[LAK] S2SeZr, 2D form (remark: doubtful): ionization energy = 6.16 eV
[PBE] Li4O4W(1 0 1) (I4/m, No. 87), 5.9 Å slab: theoretical smallest direct gap = 1.433 eV
[LDA] HfSiV(1 0 0) (P4/nmm, No. 129), 3.6 Å slab (remark: doubtful: it includes the strain energy of another functional's geometry): surface energy = 2.83 J/m2
[r2SCAN] MoSSe, Bi-on-Mo substitution (Bi_Mo) (next to 4 S and 2 Se) in a sheet, 12.5% Bi-doped (remark: doubtful: the moment doesn't fit the electron count, so bands are partly filled on this k-mesh): net spin moment of the cell = 0.778 μB, largest spin moment on one atom = 0.176 μB
[r2SCAN] K4MgNi3F12 (Im-3m) (remark: not the ground state): mean electron effective mass = 1.76 m_e
[PBE] Ni2Pd(1 0 1) (I4/mmm, No. 139), 12.9 Å slab: surface energy = 1.83 J/m2
[PBEsol] HfIn2O7Si (Cm, No. 8): mean electron effective mass = 0.41 m_e
[PBEsol] Si4TaTi (F222, No. 22), Ga-on-Si substitution (Ga_Si) (10-fold site), substitution level 1/24: lattice constant a = 4.792 Å, lattice constant b = 8.253 Å, lattice constant c = 8.571 Å, mean distance from the doped site to its 10 nearest neighbours = 2.689 Å, change in volume per atom = 0.516 %
[PBEsol] MgZr (R-3m), (11-20) surface, 10.6 Å film: density of states within about 0.2 eV of the Fermi level = 0.979 states/eV per atom
[PBEsol] wurtzite cadmium(II) selenide (P6_3mc, No. 186): volume = 28.3 Å³/atom; vs expt.: volume 28.05 Å³/atom (diffraction)
[PBE] Zr3CN2 (I4/mmm): volume = 12.4 Å³/atom
[PBE+D3] zinc-blende gallium(III) antimonide: bulk modulus = 48 GPa; vs expt.: bulk modulus 57.92 GPa